Simulation summary

We ran r2SCAN+D4 on P2Se5 (space group P21/c) and found that its volume is 27.2 Å³/atom. As measured, P2Se5 (P21/c) has a volume of 26.97 Å³/atom (295 K, diffraction).
We ran rev-vdW-DF2 on MoI2 (space group Cmce) and found that its lattice constant a is 15.805 Å, its lattice constant b is 12.608 Å and its lattice constant c is 12.602 Å. Experimentally, it has a = 15.803, b = 12.562, c = 12.562 Å (diffraction, on the paper's own axes).
When Ba1 Mn2 Sb2 (space group I4/mmm, No. 139) is calculated with PBE, the calculated band gap is 0.16 eV. When it is measured, the band gap is 0.41 eV (tetragonal ThCr2Si2-type, four-probe electrical resistivity).
We ran r2SCANh on B12 H10 O24 Zn1 (space group P2_1/c, No. 14) and found that its volume is 8.8 Å³/atom. In the lab, it shows a volume of 8.94 Å³/atom (296 K, diffraction).
We ran AM05 on L21 Ru2TiSn and found that its volume is 15.0 Å³/atom.
When hexagonal La2O3 (space group P-3m1) is calculated with PBE+D3, the formation energy is -3.48 eV/atom. As measured, La2O3 (P-3m1) has a formation enthalpy of -1793.7 kJ/mol (A-type hexagonal).
We ran rev-vdW-DF2 on lorandite (TlAsS2) and found that its formation energy is -0.30 eV/atom.
We ran HSE06+D3 on Gd1 Ni1 (space group Cmcm, No. 63) and found that its lattice constant a is 3.601 Å, its lattice constant b is 9.908 Å and its lattice constant c is 4.291 Å. When it is measured, a = 3.778, b = 10.334, c = 4.238 Å (295 K, on the paper's own axes).
When kyawthuite (BiSbO4) (space group C2/c, No. 15) is calculated with revPBE, the volume is 14.3 Å³/atom. Experimentally, BiSbO4 (C2/c) has a volume of 12.86 Å³/atom (293 K, diffraction).
When CaTi2O4-type MgCr2O4 is calculated with LDA, the spin moment of Cr is 2.10 μB. Experimentally, MgCr2O4 (I41/amd) has an ordered moment of 1.63 μB (for Cr, neutron powder diffraction).
When As1 K1 Se2 (space group Cc, No. 9) is calculated with PBE+D3, the lattice constant a is 7.702 Å, the lattice constant b is 10.355 Å, the lattice constant c is 12.641 Å and the cell angle β is 108.63 degrees.
We ran r2SCAN0 on BiCu3O2(SeO3)2Cl francisite and found that its calculated band gap is 4.69 eV.
When CsCl-type CsI (space group Pm-3m) is calculated with HSE06+D3, the lattice constant a is 4.485 Å. In experiments on it, a = 4.56 Å (CsCl type).
When cubic NbC is calculated with LAK, the formation energy is -0.56 eV/atom. Experiment gives it a formation enthalpy of -140.4 kJ/mol (298 K).
We ran PBE+D3 on SbTeI (space group C2/m) and found that its lattice constant a is 13.631 Å, its lattice constant b is 4.212 Å, its lattice constant c is 9.142 Å and its cell angle β is 128.44 degrees. Experiment gives SbTeI (C2/m) a = 13.698, b = 4.229, c = 9.191 Å (monoclinic, single crystal, single-crystal XRD, on the paper's own axes).
When wurtzite-derived BeSiN2 is calculated with revPBE+D3, the calculated least direct gap is 5.31 eV.
When O5 S2 Sm2 Ti2 (space group I4/mmm, No. 139) (geometry: r2SCAN) is calculated with CAM-B3LYP (remark: 4f levels left out), the calculated band gap is 4.73 eV. Experimentally, it has a band gap of 2.0 eV.
When gamma TiAl is calculated with HSE06+D3 (remark: in its own antiferromagnetic order), the magnetic moment is 0.00 μB/atom.
When Na2O2 (space group P-62m) is calculated with RPBE, the calculated band gap is 1.83 eV.
We ran HSE06 on Ag6 Mo10 O33 (space group P-1, No. 2) (remark: it relaxed far from the starting structure) and found that its calculated band gap is 3.52 eV.
We ran RPBE on hexagonal TaB2 and found that its longitudinal speed of sound is 6.74 km/s, its transverse speed of sound is 3.96 km/s and its Debye temperature is 618 K. When TaB2 (P6/mmm) is measured, the Debye temperature is 452 K (calorimetric, low temperature, acoustic modes only convention, low-temperature heat capacity).
When double perovskite Ba2YbTaO6 is calculated with r2SCAN, the magnetic moment is 0.10 μB/atom.
When vuorelainenite (MnV2O4) is calculated with revTPSS, the volume is 10.8 Å³/atom. When it is measured, the volume is 11.04 Å³/atom (diffraction).
We ran MS2 on Mg2Si (space group Fm-3m) and found that its volume is 21.0 Å³/atom. In experiments on it, the volume is 21.22 Å³/atom (diffraction).
When dhcp La (space group P6_3/mmc, No. 194) is calculated with rVV10, the lattice constant a is 3.791 Å and the lattice constant c is 12.166 Å. Experimentally, La (P63/mmc) has a = 3.76, c = 12.143 Å (α (hcp')).
We ran revPBE+D3 on perovskite TbMnO3 and found that its lattice constant a is 5.877 Å, its lattice constant b is 7.371 Å and its lattice constant c is 5.266 Å. Measurements on TbMnO3 (Pnma) find a = 5.831, b = 7.403, c = 5.297 Å (diffraction, on the paper's own axes).
We ran BEEF-vdW, with its ensemble's spread on tetragonal Nb5Ge3 and found that its formation energy is -0.46 eV/atom.
When CuAl2-type FeGe2 is calculated with r2SCAN0 (remark: in its own antiferromagnetic order), the magnetic moment is 0.00 μB/atom.
When Cr1 O6 Sc3 (space group R-3, No. 148) is calculated with HSE06, the calculated least direct gap is 5.04 eV.
When geikielite (MgTiO3) (space group R-3) is calculated with PBE+D3, under hydrostatic pressure, the bulk modulus is 168 GPa. Measurements on it find a bulk modulus of 161 GPa (single crystal, high-pressure single-crystal X-ray diffraction).
When Cr2 O8 Sr3 (space group R-3m, No. 166) is calculated with PBE+D3, the volume is 13.9 Å³/atom. When Cr2 O8 Sr3 (R-3m) is measured, the volume is 13.89 Å³/atom (diffraction).
When monoclinic Ga2O3 is calculated with revTPSS, the elastic constant C33 is 317 GPa, the elastic constant C44 is 52.6 GPa and the elastic constant C66 is 87.1 GPa.